Calculated properties

## Ga2SSi in I-42d, no. 122
r²SCAN results
calculated band-gap energy: 1.70 eV

## Fe3Ni2Pt in Cmmm, no. 65, (100) face, 7.2 Å film
LDA results
calculated band-gap energy: 0.00 eV

## Sr3Au2Ge2 in C2/m
optPBE-vdW results
calculated band-gap energy: 0.00 eV

## Ti2TaC2N in P-3m1, (10-10) surface, 5.3 Å film
r²SCAN results
calculated band-gap energy: 0.00 eV

## ordered Mg0.2Cd0.8Se, (010) thin film, about 9 Å thick ({110} on the underlying cubic axes), with Te for the outermost Se
HSE06 results
calculated band-gap energy: 2.25 eV

## CoNi2Si5V in Imm2, no. 44, (010) face, 7.6 Å film
HISS results
calculated band-gap energy: 0.00 eV

## AsBaMnPRh in C222_1, no. 20
r²SCAN results
calculated band-gap energy: 0.00 eV

## ScInS2 in P63/mmc, (11-20) surface, 3.7 Å film
HSEsol results
calculated band-gap energy: 3.06 eV

## Sr2Ca2MgCdP4 in Cm
HSE06 results
calculated band-gap energy: 1.83 eV

## ordered Mg0.2Cd0.4Hg0.4S in Imm2, no. 44, (100) face, 6.2 Å film
HSE06 results
calculated band-gap energy: 2.00 eV

## Rb4Al3InGa2 in Imm2
HSE06 results
calculated band-gap energy: 0.49 eV

## CoH3Sc in Cmcm, no. 63, (100) face, 3.4 Å film
HSE06 results
calculated band-gap energy: 0.65 eV

## Cd2S2TeZn in P3m1, no. 156, (11-20) face, 4.1 Å film
LDA results
calculated band-gap energy: 2.43 eV

## BCNi4 in I422, no. 97
BEEF-vdW results
calculated band-gap energy: 0.00 eV

## PS2Sc4Si in I-4m2, no. 119, (100) face, 10.5 Å film
HSE06 results
calculated band-gap energy: 0.00 eV

## HfMoSe10Sn3 in Cm, no. 8, 2D slab, 1 layer
vdW-DF-cx results
calculated band-gap energy: 0.00 eV

## Co2Ge3RhSc3 in Amm2, no. 38, (010) face, 11.0 Å film
HISS results
calculated band-gap energy: 0.00 eV

## Cd5SSe4 in I4/m
HSE06 results
calculated band-gap energy: 0.48 eV

## Ag3AsO4 in R3c, no. 161
HSE12s results
calculated band-gap energy: 1.71 eV
measured: Ag3AsO4 (P-43n): band gap = 1.55 eV (powder, diffuse reflectance)

## Sc5As3Se3 in Pmm2
RS-DDH results
calculated band-gap energy: 2.13 eV

## Rb2K2OBr2 in I4/mmm
HSE06 results
calculated band-gap energy: 2.15 eV

## ordered Cs0.5K0.5CdP in P-3m1, no. 164, (11-20) face, 8.8 Å film
PBEsol+D3(BJ) results
calculated band-gap energy: 0.97 eV

## NbNi2Zn3 in P4/mmm
r²SCAN results
calculated band-gap energy: 0.00 eV

## KO2Tl in R-3m, no. 166, (11-20) face, 8.6 Å film
HSE06 results
calculated band-gap energy: 2.52 eV